{"formula": "Zr₂Sn₃S₅Se₅", "sg": "P3m1", "xc": "PBE+D3(BJ)", "cell parameter a [Å]": 3.725, "c-axis length [Å]": 29.48, "density [g/cc]": 5.125, "mean NN distance [Å]": 2.627, "average distance from Zr to its 6 nearest neighbors [Å]": 2.601}
{"formula": "Cs2WCl6", "case": "(110) film, about 7 Å thick, with I for the outermost Cl", "xc": "rev-vdW-DF2", "WF [eV]": 4.4}
{"formula": "pyrite-type PtSb2", "sg": "Pa-3", "case": "neutral Sb-on-Pt antisite, 48-atom cell", "xc": "DFT (PBE)", "DOS within ~0.4 eV of EF [states/eV per atom]": 0.248}
{"formula": "Fe₂O₃(0001)", "sg": "R-3c", "case": "4.4 Å thin film", "xc": "DFT (PBE)", "remark": "doubtful", "WF [eV]": 4.0, "lab value": "work function = 5.4 eV (α, single crystal, (0001) face, polished and annealed)"}
{"formula": "YTaO4", "sg": "P21", "xc": "LAK", "remark": "doubtful: it includes the strain energy of another functional's geometry", "E_f [eV per atom]": -3.5, "lab value": "YTaO4 (M' monoclinic, P2/c): formation enthalpy = -2067 kJ/mol (powder, 298 K, oxide melt solution calorimetry with literature oxide enthalpies)"}
{"formula": "eta2-AlCu", "sg": "C2/m", "case": "(100) surface, 5.9 Å film", "xc": "DFT (PBE)", "WF [eV]": 4.2}
{"formula": "GeBi₂S₂Te₂", "sg": "R3m", "case": "sheet, 1L", "xc": "hybrid DFT (HSE06)", "remark": "doubtful: the step to a band edge, which was taken from another method's bands, may not hold here", "electron affinity [eV]": 5.1}
{"formula": "ordered Al₁.₅In₀.₅O₃", "sg": "Pc", "xc": "SevenNet-0 (machine-learned potential)", "aggregate shear-wave velocity VS [km/s]": 4.374, "elastic-constant Debye temperature TD [K]": 687.2}
{"formula": "IrPd(10-11)", "sg": "R-3m", "case": "9.5 Å thin film", "xc": "DFT (PBE)", "WF [eV]": 5.1}
{"formula": "cubic ZnS(1 1 0)", "case": "3.8 Å thin film", "xc": "DFT (PBE)", "remark": "doubtful: it includes the strain energy of another functional's geometry", "γ_surf [J/m^2]": 0.3}
{"formula": "MgSn2O3", "sg": "P21/m", "case": "(010) surface, 8.0 Å film", "xc": "DFT (PBE)", "mean NN distance [Å]": 2.069, "z_max − z_min of the slab's atomic positions [Å]": 6.110, "smallest interatomic separation [Å]": 1.941}
{"formula": "Ruddlesden–Popper Sr₃Ti₂O₇", "sg": "I4/mmm", "case": "neutral V_{O} (site 3 of 3), 48-atom supercell", "xc": "DFT (PBE)", "mean outward displacement of first-shell atoms from the defect site [Å]": 0.241, "max. displacement of host atoms [Å]": 0.241}
{"formula": "Nb2Cd3Sb3P", "sg": "R3m", "xc": "DFT (r2SCAN)", "E_f [eV per atom]": 0.1}
{"formula": "Al(1 1 1)", "case": "11.5 Å thin film", "xc": "WC", "remark": "doubtful: it includes the strain energy of another functional's geometry", "γ_surf [J/m^2]": 0.9, "lab value": "Al (Fm-3m): mean surface energy = 1.14 J/m² (in ultra high vacuum or helium)"}
{"formula": "Sn₄Ge₃(0 0 1)", "sg": "C2/m", "case": "18.5 Å thin film", "xc": "DFT-LDA", "WF [eV]": 4.4}
{"formula": "rock salt PbSe(0 0 1)", "case": "15.2 Å thin film", "xc": "DFT (PBEsol)", "electron affinity [eV]": 3.9, "lab value": "PbSe (Fm-3m): electron affinity = 4.2 eV"}